Computed values

Compound & Symmetry & System & experiment & Theory & Remark & Result \\
\hline
LuAlO3 & Imma & - & - & HSE06 hybrid DFT & - & computed band gap 6.27 eV \\
Bi3InS6 & R3m & - & - & rVV10 & - & formation energy -0.53 eV per atom \\
Sr$_3$Zn$_3$BiAs$_2$H$_3$ & No. 146 & - & - & PET-OMAD-S (machine-learned potential) & - & K$_0$ 48 GPa \\
BaCuSn$_3$ & No. 107 & +0.5% biaxial strain parallel to (100) & - & optB88-vdW & - & density of states N(E) averaged over approximately E$_F$ ± 0.2 eV 0.300 states/eV per atom; energy difference ΔE with respect to the unstrained lattice 0.105 meV/atom; mean in-plane stress (negative in compression) 0.228 GPa \\
IrAl6Si2 & P-62m & - & - & MS-B86bl & - & density of states N(E) averaged over approximately E$_F$ ± 0.2 eV 0.197 states/eV per atom \\
Sc$_3$In$_2$GaN$_6$ & No. 156 & [1$\bar{1}$00], [0001] shear strain component = +3.38% & - & GW (G₀W₀@HSE06) & - & computed band gap 2.48 eV \\
Pt & Fm-3m & - & band gap 0 eV (a metal, no gap) & SCAN+rVV10 & - & computed band gap 0.00 eV \\
Ga$_3$AlSbAs$_3$ & No. 38 & - & - & PET-MAD-S 1.6 (machine-learned potential) & - & lowest Γ-point phonon frequency excluding acoustic modes (imaginary reported as negative) 55.76 1/cm; Tr(κ$_L$)/3 at 300 K 25.54 W/mK; lattice thermal conductivity (κ$_{xx}$ + κ$_{yy}$ + κ$_{zz}$)/3 at 300 K with one isotope per element 26.02 W/mK \\
MgCoGe & No. 129 & +1.5% biaxial strain parallel to (001) & - & PET-OMAD-S (machine-learned potential) & - & V/N 15.3 Å3/atom \\
Be$_2$ZnSe$_3$ & No. 9 & +2.4% biaxial strain parallel to (001) & - & DD-r2SCANH & - & computed band gap 3.96 eV \\
InGaAsSb & P4mm & +1.5% biaxial strain in the (001) plane & - & r2SCAN+SOC & - & density of states N(E) averaged over approximately E$_F$ ± 0.2 eV 0.348 states/eV per atom; average electron speed at the Fermi level 8.221 10⁵ m/s; energy difference ΔE with respect to the unstrained lattice 3.572 meV/atom; mean in-plane stress (negative in compression) 1.473 GPa \\
Ag$_2$In$_2$SeS$_3$ & No. 5 & +1% biaxial strain parallel to (001) & - & HSE12 & - & computed direct gap E$_g$,dir 1.719 eV; energy difference ΔE with respect to the unstrained lattice 1.024 meV/atom; mean in-plane stress (negative in compression) 0.643 GPa \\
Cu$_2$MnTiS$_2$Se$_2$ & No. 42 & - & - & PBEsol+SOC & not the ground state & magnetization M 0.62 μ_B/atom \\
BeAg2Br4 & I-42m & - & - & PET-OMAD-S (machine-learned potential) & - & V/N 28.2 Å3/atom \\
Ag2Ga2SeSTe2 & C2 & - & - & DFT (PBEsol) & - & computed band gap 0.48 eV \\
Mo$_2$GaC MAX phase & No. 194 & +2% biaxial strain parallel to (0001) & - & DFT-LDA & - & V/N 13.0 Å3/atom \\
rutile germanium oxide & - & - & band gap 4.68 eV (rutile) & r2SCAN0 & - & computed band gap 5.43 eV \\
MgNiAgIn & No. 216 & - & - & MS-B86bl & - & formation energy -0.15 eV per atom \\
ceria (CeO2) & Fm-3m & - & band gap 3.2 eV (approximate value) & HSE06 hybrid DFT & - & computed band gap 3.61 eV \\
SrRhSi$_3$ & No. 107 & - & - & DFT (PBEsol) & - & intrinsic resistivity at 300 K 26.0 μΩ·cm \\
KBaSeCl & No. 123 & - & - & DFT (PBEsol) & - & V/N 33.2 Å3/atom \\
Heusler VCo$_2$Al & - & - & - & DFT (PBEsol) & - & V/N 11.5 Å3/atom \\
AuPd$_5$As & No. 123 & - & - & SevenNet-0 (machine-learned potential) & - & lowest Γ-point phonon frequency excluding acoustic modes (imaginary reported as negative) 70.63 1/cm \\
Li$_2$ReBr$_6$ & No. 148 & - & - & DD-r2SCANH & not the ground state & maximum site-projected spin moment 2.320 Bohr magnetons \\